Simulation summary

Calculations on GeSiN₂O (Cm) (uniaxially strained by -1.5% along [010]) with PBE yield a theoretical smallest direct gap of 3.477 eV.
Calculations on the scandium tantalum oxide ScTaO₄ (P-4m2) (in the YTaO₄ lattice) with r2SCAN yield a theoretical smallest direct gap of 3.120 eV.
Calculations on the indium copper oxide InCu₇O₄ (C2/m) with PBEsol yield a theoretical smallest direct gap of 0.454 eV.
With HSE06, we obtain for SnGe₃Se₃Te (Pm) ((001) in-plane biaxial strain of -1.5%) a theoretical smallest direct gap of 0.945 eV.
Calculations on KI (Fm-3m) (at 4.5 GPa) with GW (G0W0@LDA) yield a theoretical smallest direct gap of 6.437 eV. Experimentally, KI (rocksalt, Fm-3m) at ambient pressure has a band gap of 6.0 eV.
Calculations on SnSi₂O₆ (C222) (uniaxially strained by +2.4% along [010]) with PBE yield a theoretical smallest direct gap of 3.445 eV.
Calculations on GeO2 (I4/m) with PBE+D3(BJ) yield a theoretical smallest direct gap of 2.756 eV. As measured, GeO2 (rutile, P42/mnm) has a band gap of 4.68 eV (10 K, optical absorption).
Calculations on Cd₄S₃Se (P-43m) (uniaxially strained by +1% along [110]) with HSE06@PBE yield a theoretical smallest direct gap of 1.657 eV.
With GW (G0W0@PBE), we obtain for LiI (Fm-3m) a theoretical smallest direct gap of 5.958 eV. When it is measured, the band gap is 6.1 eV (rock salt, mostly low-temperature values).
Calculations on a sheet of W3MoS7Te (+1.2% biaxial strain in its plane) with PW91 yield a theoretical smallest direct gap of 1.481 eV.
Calculations on ilmenite-type MgSiO₃ (-3% biaxial strain parallel to (0001), zero out-of-plane strain) with mBJ yield a theoretical smallest direct gap of 8.464 eV. In the lab, unstrained MgSiO3 (enstatite, Pbca) shows a band gap of 8.8 eV (300 K, normal-incidence specular reflectance).
Calculations on BeBrCl (Pbam) with HSE06@PBE yield a theoretical smallest direct gap of 7.152 eV.
Calculations on the gallium phosphide GaP with r2SCAN yield a theoretical smallest direct gap of 2.360 eV. In experiments on it, the smallest direct gap is 2.78 eV (zincblende, 300 K).
Calculations on InBN₂ (P3m1) with PBE yield a theoretical smallest direct gap of 0.818 eV.
Calculations on the magnesium zinc oxide MgZnO₂ (P3m1) with r2SCAN yield a theoretical smallest direct gap of 2.241 eV. In the lab, MgZnO2 (alloy, P63mc) shows a band gap of 4.5 eV (film).
Calculations on the cadmium zinc selenide CdZn₄Se₅ (I-4m2) with PBE+D4 yield a theoretical smallest direct gap of 0.896 eV. Experimentally, Cd0.2Zn0.8Se (alloy, zincblende, F-43m) has a band gap of 2.37 eV (film, 300 K, spectroscopic ellipsometry).
Calculations on Sb₂SeTe₂ (R3m) with r²SCAN0 yield a theoretical smallest direct gap of 0.840 eV. As measured, Sb2SeTe2 (alloy, R-3m) has a band gap of 0.42 eV (98 K, FTIR).
Calculations on the scandium gallium nitride Sc₇GaN₈ (C2/m) with PBE yield a theoretical smallest direct gap of 1.061 eV.
With GW (G0W0@PBE), we obtain for LaLuO₂S (P3m1) ((0001) in-plane biaxial strain of -0.75%) (remark: doubtful) a theoretical smallest direct gap of 3.956 eV.
With PBE, we obtain for Ca4ZnO5 (I4/mmm) (+1.5% uniaxial strain along [001]) a theoretical smallest direct gap of 2.474 eV.
Calculations on ZrSe2 (Pca21) (at 7.5 GPa) with HSE06@PBE yield a theoretical smallest direct gap of 1.683 eV. As measured, ZrSe2 (P-3m1) at ambient pressure has a smallest direct gap of 1.61 eV.
Calculations on YGa2AlN4 (Pm) (+0.8% biaxial strain in the (001) plane) with HSE06@PBE yield a theoretical smallest direct gap of 3.034 eV.
With PBE0@PBE, we obtain for the tantalum niobium oxide Ta₃NbO₁₀ (Pm) a theoretical smallest direct gap of 4.994 eV.
With HSE06@PBE, we obtain for the cadmium mercury sulfide Cd₄HgS₅ (Imm2) a theoretical smallest direct gap of 1.659 eV.
Calculations on the magnesium indium aluminum oxide MgInAlO₄ (R3m) (pressure: 4.5 GPa) with RPBE yield a theoretical smallest direct gap of 3.122 eV.
Calculations on CuGa5Se8 (P-42m) with PBE yield a theoretical smallest direct gap of 0.426 eV.
With LAK, we obtain for a two-dimensional structure of BiSbSTe₂ a theoretical smallest direct gap of 1.466 eV.
Calculations on the hafnium zirconium sulfide HfZrS₄ (P2₁/m) with HSE06 yield a theoretical smallest direct gap of 1.813 eV.
Calculations on a two-dimensional structure of tungsten selenide WSe₂ (in-plane εxx = εyy = +1%) with GFN1-xTB (tight binding) yield a theoretical smallest direct gap of 1.888 eV.
With HSE06@PBE, we obtain for W₃MoSe₄Te₄ (P3m1) (-3% biaxial strain parallel to (0001), zero out-of-plane strain) a theoretical smallest direct gap of 1.450 eV.
Calculations on the gold indium sulfide AuInS₃ (C2/c) with PBE+D3(BJ) yield a theoretical smallest direct gap of 0.532 eV.
Calculations on ZrHfO4 (P-4m2) (+2% biaxial strain in the (001) plane, other dimensions held) with HSE06@PBE yield a theoretical smallest direct gap of 6.053 eV.